Computed values

| Formula | Symmetry | Case | Functional | Remark | Calculated band-gap energy [eV] | observed |
|---|---|---|---|---|---|---|
| At2CsFr | P4/mmm | +0.8% (001) biaxial strain | SCAN0 | - | 4.48 | - |
| CdNi | R-3m | - | HSE06 | - | 0.00 | - |
| BiMg2N | R-3m | - | HSE12+SOC | - | 0.00 | - |
| Pb2CaBiBr2Cl | P4/mmm | - | LDA | - | 0.00 | - |
| Co3GeRuSi3 | R3 | - | mBEEF | - | 0.00 | - |
| Mo3N4W | Pmm2 | - | PBEsol | - | 0.00 | - |
| LiS2Sc | P-3m1 | - | SCAN | - | 1.80 | - |
| GaInPd2 | Cmcm | - | r2SCAN | - | 0.00 | - |
| IrPtW2 | I4/mmm | - | PBEsol | - | 0.00 | - |
| α-C3Mg2 | - | strained +6.75% in shear between [001] and [010] | HISS | - | 2.81 | - |
| AgCuIn2S2Se2 | P1 | - | HSE06 | - | 1.06 | - |
| Ba2Lu2O5 | P4/mmm | -1.5% (001) biaxial strain | HSE06 | - | 3.43 | - |
| F6HfLiNa | P312 | - | DD-r2SCANH | - | 13.81 | - |
| Ag2AuSn2 | P3m1 | in the Pd2AuSn2 lattice | HSE06 | - | 0.00 | - |
| AlSi2Y2 | Immm | +1% (001) biaxial strain | HISS | - | 0.00 | - |
| Au4In3Zn | P4/mmm | - | GAM | - | 0.00 | - |
| As2O3 | P31c | - | HSE06 | - | 4.07 | As2O3 (monoclinic, P21/c): band gap = 4.0 eV |
| MgO2Zn | Pmmn | - | WC | - | 2.37 | MgO2Zn (alloy, P63mc): band gap = 4.5 eV (film) |
| cristobalite-type AlO4P | I-4 | -1% (001) biaxial strain | HSE06 | - | 7.58 | unstrained AlO4P (phase not stated): optical gap = 8.1 eV |
| delafossite CuInO2 | R-3m | +2.4% shear strain between [0001] and [1-100] | PBEsol | - | 0.37 | - |
| AcLuO2Se | C2/m | - | HSE12s | - | 2.87 | - |
| Hg3S2Se | P31m | - | LDA | - | 0.00 | - |
| Ag4Sb2Sr | R-3m | in the Ag4SrAs2 lattice | HSE06 | - | 0.00 | - |
| I4MgRb2 | I4/mmm | - | r2SCAN+D3(BJ)-ATM | - | 3.21 | - |
| OSr | P6_3/mmc | - | DD-PBE0 | - | 5.22 | OSr (Fm-3m): band gap = 5.8 eV |
| wurtzite MgSe | P6_3mc | +1.5% (11-20) biaxial strain | PBEsol | - | 2.45 | unstrained MgSe (zincblende, F-43m): band gap = 4.0 eV |
| F5KZr | Immm | (001) biaxial strain, ε_∥ = -1.5%, ε_⊥ = 0 | DD-r2SCANH | - | 12.78 | - |
| Cs3RbTe2 | P-4m2 | +1.5% biaxial strain in the (001) plane, other dimensions held | r2SCAN | - | 2.09 | - |
| TeZn | - | - | HSE06 | - | 2.23 | band gap = 2.39 eV (2 K) |
| AgAuBaF6 | C2 | strained +4.5% in shear between [001] and [010] | HSE06 | doubtful: the k-points may have missed a band edge, or a crossing of bands | 2.67 | - |
| Mg2SeTe | P-4m2 | - | MS-PBEl | - | 2.55 | - |
| CaMgVI6 | P312 | +2% biaxial strain in the (0001) plane | r2SCANh | - | 3.58 | - |